We ran HSEsol on ZnCsAs [P6_3/mmc] and found that its calculated band gap is 1.08 eV.
We ran r2SCAN meta-GGA on In3Cd2Co2Zr4 [P2/m] and found that its density is 7.88 g/cm^3, its E_compound − E_competing phases is 30 meV/atom, its cohesive energy is 4.09 eV/atom and its density of states at the Fermi level is 0.58 per eV per atom.
When CuMnTe2O6 [P2_1/c] is calculated with r2SCAN meta-GGA, the mean atomic volume is 12.6 Å3/atom.
We ran r2SCAN+U on Fe2CoO2F4 [P2_1] and found that its magnetic moment per atom is 0.00 μB/atom.
We ran DFT (PBEsol) on PbTl2Br4 [I-42d] and found that its density is 7.23 g/cm^3.
We ran r2SCAN meta-GGA on AgPd4Ba [Cmmm] and found that its shear modulus of elasticity is 39 GPa and its Young's modulus is 103 GPa.
In the lab, ZnMgO2 (alloy, P63mc) shows a band gap of 4.5 eV (film). We ran HSE06 hybrid DFT on ZnMgO2 [P4/mmm] and found that its calculated direct gap Eg^dir is 4.70 eV.
We ran DD-r2SCANH with spin-orbit coupling on barium zirconium borate (BaZr(BO3)2) [R-3m] and found that its offset of the lowest direct gap above the band gap computed with DD-r²SCANH is 0.00 eV.
When VTlKO4 [P-3m1] (non-spin-polarized) is calculated with r2SCAN+U, the density is 5.24 g/cm^3.
When Cr3LiO4 [Cmmm] is calculated with r2SCAN+U, the mean atomic volume is 11.3 Å3/atom.
When PbBr2 [P-3m1] is calculated with r2SCAN+rVV10, the Pb s character of the valence band edge is 17 %.
When KCuTe [P63/mmc] is calculated with HSE06 hybrid DFT, the calculated direct gap Eg^dir is 1.66 eV.